Q: What does hybrid DFT (HSE06) give for hexagonal Ga2S3 [P61] (+1% biaxial strain in the (11-20) plane)?
A: The calculated min. direct gap is 2.909 eV.
As measured, unstrained Ga2S3 (α, monoclinic, Cc) has an optical gap of 3.44 eV.

Task: estimate the DFT (r2SCAN) result for Ba2 Ga2 Nb1 O10 Ta1 [P-1] (+2.4% biaxial strain in the (001) plane, other dimensions held).
Answer: static dielectric constant ε<sub>0</sub> 35.6

Task: estimate the hybrid DFT (HSE06) result for Ge1 Si3 Ti2 W2 [Pm].
Answer: calculated bandgap energy 0.00 eV

Q: What does rev-vdW-DF2+SOC give for K2HfRuO6 [Fm-3m]?
A: The calculated bandgap energy is 0.00 eV.

Q: What does DFT (r2SCAN) give for Al3 In1 N4 [P3m1] (+1% uniaxial strain along [0001])?
A: The frequency of the lowest Γ-point optical mode (negative values denote imaginary frequencies) is 98.62 cm^-1, the average κ<sub>L</sub> at 300 K is 97.03 W m-1 K-1, the basal-plane (⊥ c) lattice thermal conductivity at T = 300 K is 122.9 W m-1 K-1, the lattice thermal conductivity parallel to c (300 K) is 45.25 W m-1 K-1 and the average κ<sub>L</sub> at 300 K (isotopically pure) is 97.60 W m-1 K-1.

Task: estimate the DFT (PBEsol) result for K1 Lu1 Se2 [P-3m1] (+2% biaxial strain in the (10-10) plane, other dimensions held) (remark: without LO-TO splitting).
Answer: highest Γ-point phonon frequency 177 cm^-1

Q: What does DFT (LDA) give for Au1 Ba4 C2 Li1 O10 [I-42m]?
A: The calculated bandgap energy is 2.18 eV.

Q: What does hybrid DFT (HSE06) give for Ge1 O8 Si3 [C2/m]?
A: The calculated min. direct gap is 6.173 eV.

Q: What does revPBE0 give for Ba2 O6 Ti1 Zr1 [C2/m] (on the lattice of Sr2ZrTiO6)?
A: The calculated bandgap energy is 4.82 eV.
In the lab, unstrained Ba2 O6 Ti1 Zr1 (alloy, Pm-3m) shows a band gap of 3.3 eV (diffuse reflectance).

Q: What does hybrid DFT (HSE06) give for Rb2ZnCdOSe2 [Cm]?
A: The calculated bandgap energy is 2.67 eV.

Q: What does hybrid DFT (HSE06) give for AgIr2Cu [P4/mmm]?
A: The heat of formation is 0.55 eV atom⁻¹.

Task: estimate the HSE12s+SOC result for Ag1 Ru3 Ti4 [Pmmm] (on the lattice of Ti4Ru3Cu).
Answer: electronic density of states near the Fermi level (within about 0.2 eV) 0.522 states/eV per atom